Calculated properties

- monoclinic Cd₃ZnS₃Te (Pm, #6), (010) in-plane biaxial strain of +1%: HSE theoretical smallest valence-to-conduction band gap at the same k-point 1.565 eV, strain energy 1.437 meV/atom, avg. in-plane stress (+ = tension) 0.879 GPa
- hexagonal VWSe₂Te₂ (P6̄m2, #187): rVV10+SOC density of electronic states g(E) within roughly 0.2 eV on either side of the Fermi level 0.275 states/eV per atom, highest spin magnetic moment among all atomic sites 0.884 μB, largest orbital moment magnitude on any atom 0.002 μB
- MgZn3O4 (I-42m), +0.5% uniaxial strain along [100]: r²SCAN theoretical smallest valence-to-conduction band gap at the same k-point 1.830 eV [measured: Mg0.25Zn0.75O (alloy, wurtzite, P63mc): band gap 3.8 eV (film, 300 K, optical absorption)]
- orthorhombic W₂MoAl (Ama2, #40): r2SCAN+SOC density of electronic states g(E) within roughly 0.2 eV on either side of the Fermi level 0.419 states/eV per atom
- tetragonal LaYSb₂B₂N₂ (P4mm, #99): GGA-PBEsol density of electronic states g(E) within roughly 0.2 eV on either side of the Fermi level 0.392 states/eV per atom
- Pb2TeCl2 (C2/m): rVV10 mean atomic volume 32.5 Å^3/atom
- triclinic Ru₃As₇P₅ (P1, #1): PET-MAD-S 1.6 (machine-learned potential) mean atomic volume 17.8 Å^3/atom
- NiAs-type SnCu (P6₃/mmc, #194): rMS-RPBEl density of electronic states g(E) within roughly 0.2 eV on either side of the Fermi level 0.326 states/eV per atom, ⟨vF⟩ 11.70 10⁵ m/s
- orthorhombic La₃In₂ (Immm, #71), (010) in-plane biaxial strain of -1.2%: r2SCAN+SOC mean atomic volume 31.7 Å^3/atom
- ZrIn2Al (I4/mmm): HSE formation enthalpy -0.36 eV atom⁻¹
- cubic Pt₆MgAl (Fm3̄m, #225): LAK theoretical band-gap energy 0.00 eV
- tetragonal MoWS₆ (P4cc, #103): rVV10 mean atomic volume 24.7 Å^3/atom
- cubic SnS₂ (Fd3̄m, #227): r²SCAN lowest zone-center optical phonon frequency (negative if imaginary) 63.67 cm^-1, mean high-frequency relative permittivity 6.371, isotropically averaged refractive index n(λ → ∞) 2.524, optical anisotropy Δn (ne − no) 0.000 [measured: SnS2 (CdI2 type, P-3m1): size of the birefringence 0.69 (single crystal, at 690 nm); SnS2 (P-3m1): electronic permittivity 7.6 (in the basal plane), refractive index 2.85 (at 589 nm, middle principal value)]
- trigonal TiV₂CN₂ (P3̄m1, #164): r2SCAN+SOC density of electronic states g(E) within roughly 0.2 eV on either side of the Fermi level 0.612 states/eV per atom
- monoclinic Mg₂Sb₂SeS₃I₂ (Cm, #8): r2SCAN+SOC theoretical band-gap energy 1.33 eV
- Cs2CdSeS (Ima2): rev-vdW-DF2 largest normal-mode wavenumber at the simulation cell's Brillouin-zone center 241.2 cm^-1
- orthorhombic CdZn₅Te₆ (Pmm2, #25): HSE theoretical smallest valence-to-conduction band gap at the same k-point 2.055 eV
- TiP-type ZrAs: LDA (VWN) theoretical band-gap energy 0.00 eV [measured: band gap 0 eV (metallic, no gap)]
- stannite-type CuZn₂InS₄: PBEsol+D3(BJ) (remark: without LO-TO splitting) highest optical phonon frequency at Γ 358 cm^-1
- C40 VSi₂: AM05 (remark: doubtful: it includes the strain energy of another functional's geometry) formation enthalpy -0.65 eV atom⁻¹ [measured: formation enthalpy -30 kcal/mol (298 K)]
- tetragonal Ag₂Cu₂BiSb (P4̄m2, #115): WC (remark: doubtful: it includes the strain energy of another functional's geometry) enthalpy of mixing ΔH_mix from the F4̄3m end members AgCuSb and AgCuBi 0.328 meV/atom
- Zr4AuAg (P4/mmm): r²SCAN ρλ figure of merit for c-axis transport 20.23 10⁻¹⁶ Ω m²
- tetragonal Be₂Zn₃S₄Se (I4̄m2, #119): vdW-DF2 formation enthalpy -0.99 eV atom⁻¹
- WMoGe4 (C2/m): r²SCAN (remark: without LO-TO splitting) highest optical phonon frequency at Γ 270 cm^-1